Crystal & Symmetry & Functional & Remark & Result & expt. \\
\hline
V4Na2O11 & C2/m & r2SCAN+rVV10 & - & mass density 3.52 g/cm3; formation energy ΔEcp relative to the most competing phases 10 meV atom⁻¹; atomization energy per atom 5.66 eV atom⁻¹ & - \\
Ti2ZrKO6 & Pmc21 & a learned potential, which relaxed it where DFT didn't & - & relaxed volume (MLIP only) 11.16 Å³/atom; E_form (relaxed and evaluated with an ML potential) -3.150 eV atom⁻¹; energy above hull after MLIP-only relaxation 83 meV atom⁻¹ & - \\
NiCrAs & F-43m & DFT (r2SCAN) & - & net magnetic moment μ 1.02 μB per atom & NiCrAs (P-62m): net moment 0.37 μB/atom (at 4.2 K, from magnetisation, by an Arrott plot, on a polycrystal) \\
CoMnCa2H8 & Amm2 & DFT (PBEsol) & the magnetic order is undecided & net magnetic moment μ 0.00 μB per atom & - \\